Computed values

According to r²SCAN, Sr$_{2}$HfGeO$_{6}$ (I4/m) has a heat of formation of -3.1 eV per atom.

According to r2SCAN+rVV10, LiCd$_{2}$FeTe$_{4}$ (Pm) has a maximum local moment m$_{max}$ of 3.54 Bohr magnetons, a μ_0M_s of 0.00 T and an E(lowest non-FM order) − E(FM) of -189 meV per magnetic atom.

At the r²SCAN level, Co$_{3}$Fe$_{3}$O$_{8}$ (R$\bar{3}$m) shows a volume per atom of 10 Å³/atom.

At the HSE06 level, AcAlI (P$\bar{3}$m1) shows a calculated E$_{gap}$ of 0.0 eV.

At the HSE06 level, AlTeBr (Pnma) shows a calculated smallest direct gap of 3.69 eV.

According to r²SCAN, Li2Mg3SnTe2 (R-3m) has a volume per atom of 25 Å³/atom.

According to PBE, MnBe$_{3}$ (Cmmm) (treated as non-magnetic) has a volume per atom of 9 Å³/atom.

According to r²SCAN, BeZnSi$_{2}$As$_{4}$ (I$\bar{4}$2m) has a volume per atom of 20 Å³/atom.

At the HSE06 level, KCdAs (P4/nmm) shows a calculated smallest direct gap of 0.90 eV.

At the r2SCAN+U level, AlCrSbO6 (#149) shows a net magnetic moment μ of 0.0 μB per atom.

According to r²SCAN, Na$_{3}$MoO$_{3}$F$_{3}$ (R3) has a B$_{0}$ of 51 GPa.

According to r²SCAN, Ti$_{6}$InPb (Fm$\bar{3}$m) has a heat of formation of -0.2 eV per atom.

At the r²SCAN level, ThNi2 (I41/amd) shows a net magnetic moment μ of 0.0 μB per atom.

According to r2SCAN+rVV10, harmonic, Li$_{2}$Ti$_{2}$WOF$_{14}$ (I4$_{1}$/a) has a lowest zone-centre optical mode frequency calculated with r2SCAN (negative if imaginary) of 42 1/cm, a frequency of the top phonon branch at Γ at the r2SCAN level, ignoring LO-TO splitting of 1010 1/cm, a lowest cell-doubling phonon frequency (r2SCAN, negative if imaginary) of 19 1/cm, a r2SCAN imaginary soft-mode frequency (most negative value, 0 if none) of 0 1/cm, an ω$_{max}$ (r2SCAN) of 1029 1/cm and a r²SCAN mean phonon frequency of 329 1/cm.

At the r2SCAN+rVV10 level, KInSn$_{2}$S$_{6}$ (C2/m) shows an energy released on O$_{2}$ uptake of 4.42 eV per molecule and an O$_{2}$ mass uptake (step 1) of 5.5 %.

According to PBEsol, K$_{2}$NaFeF$_{6}$ (Fm$\bar{3}$m) has a bandwidth W of the frontier d manifold of 1.62 eV, a magnitude of the largest tight-binding hopping matrix element of the frontier d bands of 0.029 eV and a spread in frontier d-orbital energies ε$_{d}$ of 1.45 eV.

According to r²SCAN, LaNi$_{2}$Ga$_{2}$ (I4/mmm) has a volume per atom of 18 Å³/atom.

According to a learned potential, quasi-harmonic to first order, on a structure that the potential relaxed and DFT didn't, ordered MgSe$_{0.5}$S$_{0.5}$ (R$\bar{3}$m) has a mean linear thermal expansivity at 300 K calculated with a machine-learned force field (MLFF) of 16.1 ×10⁻⁶ K⁻¹, an average coefficient of linear thermal expansion between 300 and 1000 K from a machine-learned interatomic potential of 17.1 ×10⁻⁶ K⁻¹, an average Grüneisen parameter at 300 K from a machine-learning potential of 1.81, a constant-volume temperature derivative of pressure at 300 K from a machine-learned force field of 3.67 MPa/K, an axial thermal expansivity along a at T = 300 K using a machine-learned force field of 16.1 ×10⁻⁶ K⁻¹ and an α$_{b}$ (300 K, MLIP) of 16.1 ×10⁻⁶ K⁻¹.

At the r2SCAN+rVV10 level, Cs$_{3}$TlCl$_{6}$ (R$\bar{3}$c) shows a calculated E$_{gap}$ of 2.9 eV.

At the PBE level, Eu$_{2}$Co$_{6}$Be$_{9}$Si$_{2}$ (R$\bar{3}$m) shows a maximum local moment m$_{max}$ of 6.45 Bohr magnetons, a μ_0M_s of 0.00 T and a modulus of the electron spin polarization P(E$_{F}$) of 0.0 %.

At the PBEsol level, Ca$_{4}$Ag$_{4}$Ga (I4/mmm) shows a ρ of 4.81 g/cm3 and a density of states at the Fermi level of 0.65 per eV per atom.

As measured, La2Pd2O5 (P42/m) has a volume of 14.05 Å³/atom (diffraction). At the r²SCAN level, La$_{2}$Pd$_{2}$O$_{5}$ (P4$_{2}$/m) shows a volume per atom of 14 Å³/atom.

At the r²SCAN level, Ni4Zn3B2 (C2/m) shows a heat of formation of -0.2 eV per atom.

According to r²SCAN, GdRhAs (I4$_{1}$md) has a ρ of 9.16 g/cm3, a cohesion energy of 5.30 eV per atom and a density of states at the Fermi level of 0.38 per eV per atom.

According to PBE, YRh$_{4}$Si$_{2}$ (P4$_{2}$/mnm) has a net magnetic moment μ of 0.0 μB per atom.

At the r²SCAN level, FeRh$_{2}$Cd (Fm$\bar{3}$m) shows a net magnetic moment μ of 1.1 μB per atom.

At the r2SCAN+U level, RbKFe$_{4}$O$_{8}$ (P312) shows a maximum local moment m$_{max}$ of 3.41 Bohr magnetons, a μ_0M_s of 0.00 T and an E(lowest non-FM order) − E(FM) of -171 meV per magnetic atom.

According to r2SCANh, Na2LiScO2(N3)2 (Cm) has a volume per atom of 11 Å³/atom.

According to r2SCAN+U, Ni12Fe11TiO32 (R-3m) has a calculated E$_{gap}$ of 0.0 eV.

According to r²SCAN, UCo$_{2}$BeSi (P4/nmm) (treated as non-magnetic) has a G-modulus of 95.9 GPa and a Young's modulus (Y) of 243 GPa.

According to r²SCAN, KAlS$_{2}$ (P2$_{1}$2$_{1}$2$_{1}$) has a net magnetic moment μ of 0.0 μB per atom.

At the r²SCAN level, strontium lithium hydride (P6$_{3}$/mmc) shows a calculated smallest direct gap of 2.93 eV.